Mg<sub>2</sub>Cd<sub>2</sub>S<sub>3</sub>Se (space group Cmmm, No. 65) was studied in GGA-PBE, where its a equals 7.700 Å, its b equals 10.91 Å, its cell parameter along the c axis equals 3.848 Å, its density ρ equals 4.609 g/cc, its mean NN distance equals 2.705 Å and its minimum distance from Cd to its nearest neighbors equals 2.699 Å.
Within LDA, B20 NiSi (space group P2<sub>1</sub>3, No. 198) is found to have an electronic DOS in a window of about ±0.2 eV centered on the Fermi energy of 0.326 states/eV per atom.
WSnS4 (space group P3m1) (on the lattice of WSnSe4) was studied in rev-vdW-DF2, where its computed E<sub>gap</sub> equals 0.00 eV.
NbS (space group P-6m2, No. 187) was studied in MACE-MPA-0 (machine-learned potential), where its average volume per atom equals 15.5 A^3/atom. Experimentally, it has a volume of 15.55 Å³/atom (diffraction).
Within GGA-PBEsol, ZrWTi<sub>2</sub>C<sub>4</sub> (space group R-3m, No. 166) ((0001)-plane biaxial strain: -1.5%) is found to have an electronic DOS in a window of about ±0.2 eV centered on the Fermi energy of 0.264 states/eV per atom, a strain energy of 8.859 meV per atom and an average in-plane normal stress (+ tensile, − compressive) of -8.956 GPa.
Ti<sub>2</sub>TaMoSi<sub>4</sub> (space group Pmm2, No. 25) was studied in r²SCAN (remark: doubtful: it relaxed to a cell whose proportions differ from the given one's by over 8%), where its electronic DOS in a window of about ±0.2 eV centered on the Fermi energy equals 0.429 states/eV per atom.
Within PET-OMat-S (machine-learned potential), Cd<sub>3</sub>Hg<sub>3</sub>S<sub>5</sub>Se (space group Cm, No. 8) (remark: without LO-TO splitting) is found to have a highest-frequency Γ mode without LO–TO splitting of 269 cm^-1.
ordered Sn<sub>0.5</sub>Ge<sub>0.5</sub>Te (space group R-3m, No. 166) was studied in GGA-PBEsol, where its average volume per atom equals 28.3 A^3/atom.
Within GGA-PBEsol, α-LiAlO<sub>2</sub> ((0001)-plane biaxial strain: -0.5%) is found to have an a of 2.789 Å, a cell parameter along the c axis of 14.21 Å, a density ρ of 3.431 g/cc, a mean NN distance of 1.956 Å, a minimum distance from Li to its nearest neighbors of 2.096 Å and a distance from lithium to the furthest atom in its first coordination sphere of 2.096 Å. Measurements on unstrained LiAlO2 (α, NaHF2 type, R-3m) find a = 2.801, c = 14.214 Å. Measurements on unstrained LiAlO2 (α, R-3m) find a density of 3.401 g/cm³.
Within PBE+D4, tetragonal MgH<sub>2</sub> (under 8 GPa) is found to have a CBM effective mass of 0.56 mₑ.
LuYN<sub>2</sub> (space group P4/mmm, No. 123) was studied in MACE-MPA-0 (machine-learned potential), where its ΔE<sub>f</sub> equals -1.81 eV per atom.
Within vdW-DF-cx, Ba<sub>2</sub>SrTi<sub>3</sub>O<sub>9</sub> (space group Amm2, No. 38) is found to have a CBM effective mass of 0.76 mₑ.
Within SevenNet-l3i5 (machine-learned potential), ordered InP<sub>0.8</sub>As<sub>0.2</sub> (space group Imm2, No. 44) (uniaxial strain ε = -3% along [010]) is found to have an average volume per atom of 26.6 A^3/atom.
MoAlGe (space group P3<sub>2</sub>12, No. 153) ((0001)-plane biaxial strain: -1.2%) was studied in GGA-PBEsol, where its strain along the (0001) plane normal equals 0.510 %.
Within PET-OMat-S (machine-learned potential), Li<sub>6</sub>NBr<sub>3</sub> (space group I4/m, No. 87) is found to have a ΔE<sub>f</sub> of -1.17 eV per atom.
Within LDA+U, Bi<sub>2</sub>FeAlO<sub>6</sub> (space group R3, No. 146) (uniaxial strain ε = +1% along [0001]) is found to have a CBM effective mass of 2.59 mₑ.